DFT results

At the LDA level, scheelite-type BaWO4 shows a bulk modulus of 72 GPa. When it is measured, the bulk modulus is 57 GPa (scheelite, powder x-ray diffraction under pressure). At the BEEF-vdW level, alpha-NaVO3 shows a volume of 15.0 Å³ per atom. In the lab, NaVO3 (Cc) shows a volume of 13.74 Å³/atom (diffraction).